formula  space group  system  method  remark  result  expt.
Co4 Cu1 Ta2 Ti3  P4mm  at the lattice parameters of Ti₃Ta₂Ru₄Cu  DFT-PBEsol  -  magnetic moment 0.4 μB/atom  -
Mn2GaAlGe2  P4mm  -1.6% biaxial strain in the (110) plane  DFT-PBE  -  magnetic moment 0.6 μB/atom  -
WC-type TaAs  -  -  DFT-PBE  -  mean atomic volume 18 Å3/atom  -
Lu1 Mg8 Rb2 Sb8 Y1  C2/m  (001) biaxial strain, ε = -1%  r2SCAN0  -  computed direct band gap 1.913 eV  -
Mo1 N6 Ta5  P6̄m2  (0001) biaxial strain, ε = -1.2%  DFT-PBEsol  -  mean atomic volume 10 Å3/atom  -
Mg3ZnO4  Pmmm  -2% uniaxial strain along [100]  WC  -  mean atomic volume 9 Å3/atom  -
anti-La2O3-type Mg₃Sb₂  -  -  DFT-PBE  -  bulk modulus 42 GPa  bulk modulus = 36.4 GPa (resonant ultrasound spectroscopy)
argutite (GeO₂)  -  +2.25% [110]/[001] shear strain  DFT-PBE  -  computed bandgap energy 1.7 eV  unstrained GeO2 (rutile, P42/mnm): band gap = 4.6 eV
ordered W₀.₅Mo₀.₅O₃  P2₁/m  -3% axial strain along [001] at fixed cross-section  rev-vdW-DF2  -  computed direct band gap 2.016 eV  -
O9 Pb3 Ti2 Zr1  Pm  -  DFT-r2SCAN  -  min. Zr–1NN distance 1.966 Å; longest Zr bond length in the first coordination shell 2.413 Å  -
Al1 N1  -  2D slab  DFT-HSE06  -  IP 6.1 eV  -
Mo1 Re1 Te4  P6̄m2  pressure: 2 GPa  rev-vdW-DF2  -  unit-cell parameter a 3.548 Å; cell length c 13.44 Å; density 8.978 g/cm³; average nearest-neighbour interatomic distance 2.717 Å; min. Mo–1NN distance 2.734 Å; longest Mo bond length in the first coordination shell 2.734 Å  -
Ni1 Zn1 Zr6  Pm3̄  -1.6% [111] uniaxial strain  DFT-PBEsol  -  computed bandgap energy 0.0 eV  -
cubic perovskite BaTiO₃  -  -  DFT (LDA)  -  ΔE_f -3.5 eV per atom  BaTiO3 (P4mm): formation enthalpy = -1659.8 kJ/mol (298 K)
Pb1 Se2 Zn1  R3m  pressure: 3 GPa  vdW-DF-cx  -  computed bandgap energy 0.2 eV  -
ordered Hf₀.₅Zr₀.₅O₂  P4̄m2  (001) plane strained biaxially by +1.6%, remaining dimensions unchanged  DFT-PBE  -  energy relative to the unstrained structure 10.16 meV per atom; mean in-plane stress σ_∥ (positive = tensile) 8.734 GPa  -
ordered In₀.₇₅Ga₀.₂₅P  R3m  (0001) biaxial strain, ε = -1.6%  DFT-PBEsol  -  mean atomic volume 24 Å3/atom  -
Ba2 O6 Pb1 Zr1  P4/mmm  +1.5% [001] uniaxial strain  GLLB-SC  doubtful  harmonic average of the effective mass of holes over crystal directions 0.619 m_e  -
ordered AlAs₀.₇₅Sb₀.₂₅  R3m  (0001) plane strained biaxially by +2%, remaining dimensions unchanged  DFT-PBE  without LO-TO splitting  highest Γ-point phonon frequency 353 1/cm  -
thiospinel Co₃S₄  -  -  DFT-PBE  -  DOS within ~0.4 eV of E_F 0.664 states/eV per atom  -
ordered Y₃Al₀.₅Ga₀.₅N₄  C2/m  -  DFT (LDA)  -  computed direct band gap 0.763 eV  -
Ba2 Cl1 F1 O1  Cmme  -  SevenNet-l3i5 (machine-learned potential)  without LO-TO splitting  highest Γ-point phonon frequency 431 1/cm  -
O3 Pb2  P2₁/c  -  DFT-r2SCAN  doubtful  m_e* 1.56 m_e  -
delta2-MoN  -  -  MACE-MPA-0 (machine-learned potential)  -  G_H 60.21 GPa; Hill Young's modulus E_H 171.1 GPa; C11 470.8 GPa; C12 355.4 GPa; C13 282.4 GPa; C33 458.6 GPa  MoN (P63mc): shear modulus = 190 GPa (ultrasonic sound velocities)
Au3 Cu3 Sn2  Amm2  -  DFT-PBEsol  -  ΔE_f 0.0 eV per atom  -
ordered AlP₀.₇₅As₀.₂₅  Pm  (100) biaxial strain, ε = -0.75%  DFT-PBEsol  -  mean atomic volume 21 Å3/atom  -
S2 Se2 Sn1 V1  P3m1  (0001) biaxial strain, ε = +0.8%  r2SCAN+D3(BJ)  -  unit-cell parameter a 3.604 Å; cell length c 11.83 Å; density 4.890 g/cm³; average nearest-neighbour interatomic distance 2.525 Å; min. V–1NN distance 2.400 Å; longest V bond length in the first coordination shell 2.581 Å  -
C1 Ge1 Si2  Cm  pressure: 4 GPa  PBE+D3  -  mean atomic volume 15 Å3/atom  -
ZrTiC2  R-3m  -  r2SCAN+rVV10  -  DOS within ~0.2 eV of E_F 0.134 states/eV per atom; energy per atom referenced to the C2/m structure -15.59 meV per atom  -
anti-CdI2-type Ti₂O  P3̄m1  (0001) biaxial strain, ε = -4.5%  DFT-PBE  -  strain perpendicular to the (0001) plane 3.151 %  -
ordered In₀.₇₅Ga₀.₂₅S  -  2D slab, biaxially strained in plane by -1%  DFT-PBE  -  harmonic average of the effective mass of holes over crystal directions 2.671 m_e  -
ordered InP₀.₄As₀.₆  Imm2  -  DFT-r2SCAN  -  computed direct band gap 0.392 eV  InP0.4As0.6 (alloy, F-43m): band gap = 0.79 eV (film, 77 K, photoluminescence)